{"formula": "Zr6N2O(001) surface", "sg": "No. 58", "case": "4.9 Å thick film", "xc": "vdW-DF2", "remark": "doubtful: it includes the strain energy of another functional's geometry", "surface formation energy [J m⁻²]": 1.84}
{"formula": "Mg2CdHgTe4", "sg": "P3m1", "xc": "r²SCAN+D3(BJ)+SOC", "remark": "doubtful: it includes the strain energy of another functional's geometry", "formation enthalpy [eV atom⁻¹]": -0.68}
{"formula": "Ag7Al3", "sg": "P-1", "xc": "PET-MAD-S 1.6 (machine-learned potential)", "shear modulus (VRH average) [GPa]": 19.91, "Young's modulus (Voigt–Reuss–Hill average) [GPa]": 55.57, "Poisson's ratio from the Hill-averaged bulk and shear moduli": 0.395, "vL (polycrystal) [km s⁻¹]": 3.705, "polycrystalline transverse sound velocity [km s⁻¹]": 1.542, "Debye temperature derived from elastic moduli [K]": 203.7}
{"formula": "CuInSnS4", "sg": "Imma", "xc": "HSE06", "calculated largest energy gap near the Fermi level [eV]": 1.358, "calculated highest occupied to lowest unoccupied eigenvalue gap [eV]": 1.358, "expt.": "CuInSnS4 (alloy, Fd-3m): band gap = 1.58 eV (80 K, photoluminescence)"}